DFT results

When YTi2N3 in I4/mmm (at 4.5 GPa) is calculated with SevenNet-0 (machine-learned potential), the volume is 11.2 Å3/atom. We ran HSE06 on Mo3Ni in Pm-3n and found that its volume is 14.1 Å3/atom. We ran GGA-PBEsol on BaAs3 in C2/m (-0.8% biaxial strain in the (001) plane) and found that its volume is 26.3 Å3/atom. When Cs3RbTl2In2Te4 in Pm is calculated with GGA-PBEsol, the volume is 42.6 Å3/atom. We ran optB88-vdW on TlIn4Cl2Br3 in C2/m and found that its volume is 35.4 Å3/atom. When ordered W0.5Mo0.5S1.75Se0.25 in P3m1 (-1.5% biaxial strain in the (0001) plane) is calculated with rVV10, the volume is 18.5 Å3/atom. Experimentally, RbAu (Pm-3m) has a volume of 34.41 Å³/atom (293 K, diffraction). We ran r²SCAN on RbAu in Fm-3m and found that its volume is 42.2 Å3/atom. When Mg4ZnO5 in Immm (at 8 GPa) is calculated with rigid-ion Morse (force field), the volume is 9.0 Å3/atom. When K2MoO2S2 in C2/c is calculated with GGA-PBEsol, the volume is 22.9 Å3/atom. When Hf3NbRu2 in I-4m2 is calculated with r²SCAN, the volume is 18.0 Å3/atom. We ran GGA-PBEsol on K2PbHfTe4 in P2/m (at 0.5 GPa) and found that its volume is 33.5 Å3/atom. When Ti2Cr in Cmcm (+1.2% uniaxial strain along [010]) is calculated with GGA-PBEsol, the volume is 14.6 Å3/atom.